{"compound": "SrCuO2", "space_group": "Cmcm", "system": "at 2.5 GPa", "method": "optB88-vdW", "computed energy gap [eV]": 0.00, "expt.": "SrCuO2 (Cmcm): optical gap = 1.42 eV (roughly, for light polarised along the Cu–O chains, at 300 K, by optical absorption and photoreflectance, on a single crystal)"}
{"compound": "tetragonal Ag4O3", "space_group": "No. 141", "system": "fixed Cu4O3 cell", "method": "HSE06", "density of states within about 0.4 eV of the Fermi energy [states/eV per atom]": 0.316}